GW (G0W0 from PBE) predicts that MgSiN₂ (P3m1) has a calculated smallest direct gap of 3.276 eV. Measurements on MgSiN2 (Pna21) find a smallest direct gap of 6.35 eV (film, optical transmittance).
r2SCAN predicts that Cd₄Se₃S (P4̄3m) (+1% biaxial strain in the (001) plane) has a calculated smallest direct gap of 0.991 eV.